- cubic STO: GGA-PBE (remark: without LO-TO splitting) highest optical phonon frequency at Γ 509 cm^-1 [measured: highest zone-centre phonon = 546 cm⁻¹ (cubic perovskite, earlier experimental reports)]
- Mo3Mn2NiB (Fd-3m): GGA-PBE highest spin moment of any atom 0.000 μB
- spinel CoCr2O4 (Fd-3m): GGA-PBEsol E_f -1.69 eV/atom [measured: formation enthalpy = -1438 kJ/mol (298 K)]
- rhombohedral KNbO3 (R3m): GGA-PBEsol orientationally averaged electronic relative permittivity εr,∞ 5.575 [measured: KNbO3 (Amm2): electronic permittivity = 4.69]
- Zr₆Al₂CO (C2/m), biaxial ε∥ = -1.2%, (001) plane: DFT-LDA atomic volume 16.6 Å³ per atom
- BaPbZr₂O₆ (P4/mmm), -3% axial strain in the [110] direction: GGA-PBEsol conduction-band effective mass 0.46 m₀
- InAgAu₂Sn₂ (Immm): GGA-PBEsol density of states within about 0.2 eV of the Fermi energy 0.419 states/eV per atom
- AgAuSn (I4mm): GGA-PBEsol calculated electronic band gap 0.00 eV
- KYHf2Te6 (Amm2): WC atomic volume 35.2 Å³ per atom
- ZrCrN₂ (P4/mmm), biaxial ε∥ = +1.5%, (001) plane: DFT-LDA atomic volume 10.5 Å³ per atom
- cubic Ca₃PCl₃: r²SCAN reciprocal of the direction-averaged inverse hole effective mass 0.481 m₀
- CsAuF₂ (R3̄m): PET-MAD-S 1.6 (machine-learned potential) (remark: without LO-TO splitting) highest optical phonon frequency at Γ 218 cm^-1
- BaLaCuBO₅ (P4bm): r²SCAN density of states within about 0.4 eV of the Fermi energy 0.098 states/eV per atom
- ordered Hg₀.₂Zn₀.₈S₀.₆Se₀.₄ (R3m): HSE calculated minimum vertical band gap 1.232 eV
- IrSn2 (Fm-3m): GGA-PBEsol lattice constant a 6.349 Å, density ρ 11.15 g/cm^3, mean nearest-neighbour distance 2.749 Å [measured: a = 6.34 Å (cF12)]
- Ta₈CN₇ (Pm), +1.5% axial strain in the [100] direction: r²SCAN density of states within about 0.4 eV of the Fermi energy 0.237 states/eV per atom, energy difference ΔE with respect to the unstrained lattice 2.444 meV atom⁻¹, uniaxial stress (+ tensile, − compressive) 4.064 GPa
- RbB₃C₅ (Amm2): SevenNet-l3i5 (machine-learned potential) lowest optical-branch frequency at the BZ center (negative for an imaginary mode) 51.42 cm^-1
- SrIn₂SbP (P6₃mc), +0.5% axial strain in the [0001] direction: GGA-PBE energy difference ΔE with respect to the unstrained lattice 0.146 meV atom⁻¹, uniaxial stress (+ tensile, − compressive) 0.317 GPa
- Ca2Ni6P5 (I4/mmm): r²SCAN atomic volume 13.5 Å³ per atom
- magnesium germanium nitride (P2₁/c), biaxial ε∥ = +1%, (010) plane: GGA-PBE atomic volume 13.1 Å³ per atom
- hexagonal praseodymium(III) oxide, -1.5% axial strain in the [11̄00] direction: GGA-PBE calculated electronic band gap 0.00 eV [measured: unstrained Pr2O3 (hexagonal, P-3m1): band gap = 3.8 eV]
- ordered Ge₀.₅Si₀.₅O₂ (P2₁), biaxial ε∥ = +1.5%, (001) plane: GGA-PBEsol (remark: doubtful) mean nearest-neighbour distance 1.678 Å, shortest Ge nearest-neighbour distance 1.759 Å, largest Ge–ligand distance in the first coordination shell 1.772 Å
- B2 MgTl (Pm-3m), +0.75% biaxial strain in the (001) plane: GGA-PBEsol lowest optical-branch frequency at the BZ center (negative for an imaginary mode) 145.6 cm^-1
- RuW₂NbO₈ (Cmmm), under an applied pressure of 12 GPa: GGA-PBEsol calculated electronic band gap 0.00 eV